SrSe (R3m) was studied in PET-MAD-S 1.6 (machine-learned potential), where its volume per atom equals 31.0 Å³ per atom. Measurements on SrSe (Fm-3m) find a volume of 30.23 Å³/atom (diffraction). Ag3As (Pmmn) was studied in r2SCAN-L, where its enthalpy of formation equals 0.09 eV/atom. Within DFT-r2SCAN, TlRuBa$_{2}$O$_{6}$ (No. 225) (lattice fixed to that of Ba$_{2}$RuAlO$_{6}$) (remark: without LO-TO splitting) is found to have a highest-frequency Γ mode without LO–TO splitting of 953 cm-1. Within PET-OMat-S (machine-learned potential), Fe9Ge (C2/m) (at 10 GPa) (remark: without LO-TO splitting) is found to have a highest-frequency Γ mode without LO–TO splitting of 364 cm-1.